DFT results

Crystal, Symmetry, expt., Method, Result
AgZn2AlSe4, I-42m, -, DFT (r2SCAN), calculated lowest direct bandgap 1.66 eV
caesium triiodide, Pnma, band gap 1.79 eV (single crystal), r2SCAN+rVV10, calculated lowest direct bandgap 2.13 eV
MnGeBr4, C2/m, -, hybrid DFT (HSE06), calculated lowest direct bandgap 3.82 eV
BaGa12O19, P63mc, -, DFT (r2SCAN), calculated lowest direct bandgap 3.00 eV; calculated band gap with SOC 3.00 eV
YB3O6, Ibam, -, hybrid DFT (HSE06), calculated lowest direct bandgap 7.20 eV
K2ZnBr4, P21/m, -, hybrid DFT (HSE06), calculated lowest direct bandgap 4.95 eV; calculated band gap with SOC 4.86 eV
CaGeVO4, Pnma, -, r2SCAN+U, calculated lowest direct bandgap 1.36 eV
zircon-type ZrSiO4, -, -, hybrid DFT (HSE06), calculated lowest direct bandgap 6.79 eV
BiScTe3, R3m, -, HSE06+D3, calculated lowest direct bandgap 1.19 eV; calculated band gap with SOC 0.18 eV; mass density 7.08 g/cm³; energy relative to competing phases 22 meV atom⁻¹
NaCuIn2S4, I-4, -, hybrid DFT (HSE06), calculated lowest direct bandgap 1.84 eV; calculated band gap with SOC 1.84 eV; mass density 3.85 g/cm³; energy relative to competing phases 29 meV atom⁻¹
HgCd2Te2S, Cmc21, -, hybrid DFT (HSE06), calculated lowest direct bandgap 1.18 eV; calculated band gap with SOC 0.99 eV
CdSbP, I2_12_12_1, -, HSE06+D3, calculated lowest direct bandgap 1.60 eV; calculated band gap with SOC 0.50 eV; mass density 5.95 g/cm³; energy relative to competing phases 62 meV atom⁻¹
TaSb3O7, P2_1, -, hybrid DFT (HSE06), calculated lowest direct bandgap 4.07 eV
SrZn2O3, Immm, -, hybrid DFT (HSE06), calculated lowest direct bandgap 3.62 eV; calculated band gap with SOC 2.98 eV; mass density 5.96 g/cm³; energy relative to competing phases 45 meV atom⁻¹
CdInAsS, Pca2_1, -, hybrid DFT (HSE06), calculated lowest direct bandgap 1.25 eV; calculated band gap with SOC 1.16 eV
MgTa2O6, Pbcn, MgTa2O6 (P42/mnm): band gap 4.28 eV (absorption edge in optical transmission), hybrid DFT (HSE06), calculated lowest direct bandgap 5.86 eV
15R-zinc monosulfide, R3m, "ZnS (sphalerite, F-43m): band gap 3.8 eV (p-type)", hybrid DFT (HSE06), calculated lowest direct bandgap 3.43 eV
caesium hexafluoroarsenate, R-3, -, hybrid DFT (HSE06), calculated lowest direct bandgap 8.51 eV; calculated band gap with SOC 8.38 eV
barium copper tin sulfide, P3_121, band gap 1.96 eV (powder), hybrid DFT (HSE06), calculated lowest direct bandgap 1.63 eV
KMgSb, P4/nmm, -, hybrid DFT (HSE06), calculated lowest direct bandgap 1.88 eV; calculated band gap with SOC 1.67 eV
CsScP2S7, C2, -, HSEsol, calculated lowest direct bandgap 3.15 eV; calculated band gap with SOC 3.15 eV; mass density 2.67 g/cm³; energy relative to competing phases -28 meV atom⁻¹
SrGdCuSe3, Pnma, -, hybrid DFT (HSE06), calculated lowest direct bandgap 1.86 eV
In3AsSe3, Cm, -, HSEsol, calculated lowest direct bandgap 0.87 eV; mass density 5.38 g/cm³; energy relative to competing phases 16 meV atom⁻¹
CaBiO3, P2_1/c, -, hybrid DFT (HSE06), calculated lowest direct bandgap 2.47 eV; mass density 6.90 g/cm³; energy relative to competing phases 30 meV atom⁻¹
BiInSe3, R-3m, -, hybrid DFT (HSE06), calculated lowest direct bandgap 0.88 eV
CdZn4Se5, I-4m2, "Cd0.2Zn0.8Se (alloy, zincblende, F-43m): band gap 2.37 eV (film, 300 K, spectroscopic ellipsometry)", HSE06+D3, calculated lowest direct bandgap 2.22 eV; calculated band gap with SOC 2.09 eV; mass density 5.49 g/cm³; energy relative to competing phases 8 meV atom⁻¹
GST427, R-3m, -, hybrid DFT (HSE06), calculated lowest direct bandgap 0.63 eV
TiGeO4, P-42_1m, -, hybrid DFT (HSE06), calculated lowest direct bandgap 3.27 eV
Sr2Bi2O2Te3, C2/m, -, hybrid DFT (HSE06), calculated lowest direct bandgap 1.64 eV
Y2CrSbO7, Imma, -, hybrid DFT (HSE06), calculated lowest direct bandgap 3.97 eV
Ga2SnTe, I-42d, -, HSEsol, calculated lowest direct bandgap 0.71 eV; mass density 5.51 g/cm³; energy relative to competing phases 36 meV atom⁻¹
Ag2HgGeSe2S2, C2, -, hybrid DFT (HSE06), calculated lowest direct bandgap 1.08 eV